1. Sn8InBa3 [No. 156]: r2SCAN interband part of Im ε(ω) at a photon energy of 0.5 eV 123, interband part of Im ε(ω) at a photon energy of 0.75 eV 87, interband part of Im ε(ω) at a photon energy of 1 eV 62, interband part of Im ε(ω) at a photon energy of 1.25 eV 52, interband part of Im ε(ω) at a photon energy of 1.5 eV 38, interband part of Im ε(ω) at a photon energy of 2 eV 24
2. Fe2TlCs3Cl8 [No. 5]: r²SCAN+U+rVV10 Bader partial charge averaged over Cs sites 0.88 e, Bader partial charge averaged over Tl sites 0.73 e, Bader partial charge averaged over Fe sites 1.31 e, Bader partial charge averaged over Cl sites -0.75 e
3. NaFe3C4O12 [No. 155]: r²SCAN+U largest magnetic moment from the spin density integrated over an atomic sphere 3.69 Bohr magnetons
4. BaIn4Ga [Cmcm]: r2SCAN average Bader volume per Ba atom 28.2 Å³, average Bader volume per In atom 29.1 Å³, average Bader volume per Ga atom 23.1 Å³
5. RbCmS4 [P4/nbm]: r²SCAN+rVV10 effective mass of electrons 0.75 m₀
6. WPaCsO6 [No. 74]: r2SCAN average Bader volume per Cs atom 39.9 Å³, average Bader volume per Pa atom 15.8 Å³, average Bader volume per W atom 8.6 Å³, average Bader volume per O atom 16.0 Å³
7. BaCuCmO2(BO3) [No. 100]: r2SCAN formation energy relative to the convex hull 0.0 meV per atom, cohesive energy per atom 6.01 eV per atom, theoretical density 7.89 g/cm3, M_tot 0.00 μB per formula unit, SOC-corrected formation energy -2.654 eV per atom
8. ErNdK2Te4 [No. 10]: r²SCAN+rVV10 (remark: 4f levels left out) calculated energy band gap 1.50 eV
9. AgRbCsSb [No. 40]: r²SCAN+rVV10 shifted to the HSE06 gap refractive index at 589 nm for light polarized along a 3.40, refractive index along the b axis at 589 nm 3.68, index of refraction along c at a wavelength of 589 nm 2.81
10. MgSiTeO6 [No. 163]: r2SCAN principal component of the electric field gradient at the magnesium site -0.22 ×10²¹ V/m², magnesium electric field gradient (EFG) asymmetry parameter 0.00, modulus of the magnesium nuclear quadrupole coupling e²Qq/h 1.08 MHz, position of the highest-frequency peak in the magnesium NQR spectrum 0.324 MHz, principal component of the electric field gradient at the silicon site 0.53 ×10²¹ V/m², silicon electric field gradient (EFG) asymmetry parameter 0.00
11. AgCu4Zr [No. 216]: r2SCAN average Bader volume per Zr atom 13.8 Å³, average Bader volume per Cu atom 12.9 Å³, average Bader volume per Ag atom 17.9 Å³
12. K6VP4 [P63mc]: r²SCAN+rVV10 atomic volume 30.8 A^3/atom
13. BaCu6Ge2 [P4/mmm]: r2SCAN modulus of the germanium nuclear quadrupole coupling e²Qq/h 11.4 MHz, position of the highest-frequency peak in the germanium NQR spectrum 1.91 MHz
14. Zn4ZrHf5 [No. 123]: r2SCAN unscreened Drude plasma energy 2.74 eV, smallest principal value of unscreened ħω_p 1.17 eV, lowest plasmon energy 16.22 eV, solar absorptance α_s (opaque) 43 %, visible transmittance T_vis at a film thickness of 10 nm 19 %, spectral width of the hyperbolic regime 0.00 eV
15. Au2Cu3 [No. 12]: r2SCAN number of 3d electrons per copper atom in filled states 9.8, occupied Cu 3d band center relative to the Fermi level -2.61 eV, number of 5d electrons per gold atom in filled states 9.7, occupied Au 5d band center relative to the Fermi level -4.93 eV
16. Pu2CrRb3Se6 [No. 12]: r²SCAN+rVV10 effective mass of electrons 2.50 m₀
17. CaGaF5 [C2/c]: HSE06 calculated energy band gap 8.46 eV
18. Ga2FeSc [No. 62]: r2SCAN site-projected magnetic moment of Sc -0.11 Bohr magnetons, site-projected magnetic moment of Fe 2.70 Bohr magnetons
19. Ga4NbMg2 [No. 139]: r2SCAN unscreened Drude plasma energy 5.30 eV, smallest principal value of unscreened ħω_p 4.73 eV, lowest plasmon energy 14.54 eV, solar absorptance α_s (opaque) 42 %, visible transmittance T_vis at a film thickness of 10 nm 27 %, spectral width of the hyperbolic regime 0.00 eV
20. CaRhZnGe2 [I-4m2]: r2SCAN (remark: metallic, and in good metals electrons carry most of the heat) Pugh's ductility index (B/G) 2.45, speed of sound (longitudinal) 4.69 km/s, sound velocity v_T (shear mode) 2.41 km/s, Debye sound velocity v_D 2.70 km/s, Debye temperature 306 K, minimal lattice thermal conductivity (k_min) 0.77 W/(m·K)
21. TiNiSi-type NiMnSi: r2SCAN saturation magnetization 0.99 T, spin polarization at the Fermi level -10 %; vs experimental value: net moment = 0.873 μB/atom
22. MgPd5Au6 [Immm]: r2SCAN calculated energy band gap 0.00 eV
23. AgKSe [No. 194]: r²SCAN+rVV10 formation enthalpy -0.80 eV per atom
24. AgLaO2 [No. 166]: r2SCAN in-plane (ab) hole effective mass 3.3 m₀, hole effective mass along the c axis 4.9 m₀